First-principles data

DFT-LDA run on RbAu2As [Cmcm] finished: calculated minimum direct band gap = 0.931 eV
GW (G0W0 from r2SCAN) run on BaSr3O8 [#69], -1% uniaxial strain parallel to [001] finished: calculated minimum direct band gap = 5.040 eV
HSE run on BeHg6Te7 [R3] finished: calculated minimum direct band gap = 0.461 eV, hole effective mass mh* harmonically averaged over directions = 0.091 m_e
GW (G0W0 from r2SCAN) run on weberite-type La3NbO7 [#62], under biaxial strain of +1.2% in the (100) plane finished: calculated minimum direct band gap = 4.809 eV
RS-DDH run on Sn4H6Cl10Ge4 [#2] finished: calculated minimum direct band gap = 4.768 eV
SCAN0 run on MgHg3S4 [#12] finished: calculated minimum direct band gap = 2.555 eV
HSE run on InSc3O6 [#8] finished: calculated minimum direct band gap = 5.342 eV
r2SCANh run on TlIF6 [#166] finished: calculated minimum direct band gap = 4.695 eV
HSE06@PBE run on Mg3ZnO4 [#47], under biaxial strain of +1% in the (100) plane finished: calculated minimum direct band gap = 5.238 eV
HSE run on Zn5Se4Te [#160] finished: calculated minimum direct band gap = 1.480 eV
MS-PBEl run on Cs3SbF6 [#146], with the lattice vectors of Rb3SbF6 finished: calculated minimum direct band gap = 5.038 eV
r2SCAN+rVV10 run on rhombohedral BiFeO3 [R3c], +3.6% shear strain between [1-100] and [11-20] finished: calculated minimum direct band gap = 1.921 eV
HSE run on AuGaS2 [#84], with the lattice vectors of AuAlS2 finished: calculated minimum direct band gap = 4.319 eV, arithmetic mean of the Voigt and Reuss shear moduli = 5.62 GPa, modulus of elasticity (Hill average) = 14.19 GPa, C11 = 18.16 GPa, C12 = -3.82 GPa, C13 = 7.01 GPa
sX-LDA run on Ba2LuBiO6 [C2/m] finished: calculated minimum direct band gap = 3.510 eV
HSE run on Pb3ZnSTe3 [#160], with the lattice vectors of Cd3ZnSTe3 (remark: doubtful: a control may not isolate what it is meant to, or may not be quite as described) finished: calculated minimum direct band gap = 0.991 eV, hole effective mass mh* harmonically averaged over directions = 0.846 m_e, median ħω of optical transitions = 2.735 eV
HSE12s+SOC run on CuAgBiO3 [#7] finished: calculated minimum direct band gap = 0.474 eV, hole effective mass mh* harmonically averaged over directions = 1.150 m_e
DD-PBE0 run on Cs3SO4H [P-43m] finished: calculated minimum direct band gap = 5.835 eV
DD-PBE0 run on InAl5P2As4 [#156], (0001) in-plane biaxial strain of -1.5%, no out-of-plane cell relaxation finished: calculated minimum direct band gap = 1.898 eV, median ħω of optical transitions = 5.101 eV
M11 run on HgZn5S5Se [P3m1], -2.4% uniaxial strain along [0001] finished: calculated minimum direct band gap = 6.773 eV, median ħω of optical transitions = 12.05 eV
DD-PBE0 run on Tl4WO5 [#79] finished: calculated minimum direct band gap = 3.170 eV
HSE run on Cs2Rb2HgSb2 [R-3m], -2% biaxial strain in the (0001) plane finished: calculated minimum direct band gap = 1.461 eV, hole effective mass mh* harmonically averaged over directions = 1.175 m_e, energy relative to the unstrained structure = 3.157 meV per atom, avg. in-plane stress (+ = tension) = -0.468 GPa
GGA-PBEsol run on PbZrO3 [Pbam], +3% biaxial strain in the (001) plane finished: calculated minimum direct band gap = 2.587 eV
r2SCAN+D3(BJ) run on β-TeO2 [#61], ε = +1.6% along [001], all other strain components zero finished: calculated minimum direct band gap = 2.592 eV; vs experiment: unstrained TeO2 (Pbca): optical gap 3.7 eV (optical absorption)
r²SCAN run on ZrGeO4 [#88], sheared by +6.75% between the [100] and [001] axes finished: calculated minimum direct band gap = 4.557 eV
TPSSh run on InSH [#6], -1% uniaxial strain parallel to [001] finished: calculated minimum direct band gap = 2.562 eV
GW (G0W0 from r2SCAN) run on HfO2 [#60] finished: calculated minimum direct band gap = 6.827 eV; vs experiment: HfO2 (phase not stated): smallest direct gap 5.9 eV
r2SCAN+D3(BJ) run on C6H6N2O4S [Cc], at 4.5 GPa finished: calculated minimum direct band gap = 2.575 eV
r2SCANh run on LaCdPS [#166] finished: calculated minimum direct band gap = 1.562 eV
PBEsol+D3(BJ) run on Ca2Si3O8 [C2/m], +1% biaxial strain in the (001) plane, other dimensions held finished: calculated minimum direct band gap = 4.621 eV
DD-RSH-CAM run on 4H-SiC [P63mc], started as P63mc finished: calculated minimum direct band gap = 4.569 eV; vs experiment: SiC (3C, F-43m): smallest direct gap 6.0 eV (298 K)
MGGAC run on Pb5S4Se [#87] finished: calculated minimum direct band gap = 0.622 eV
GW (G0W0 from HSE06) run on CdH12TeO9 [R3] finished: calculated minimum direct band gap = 7.269 eV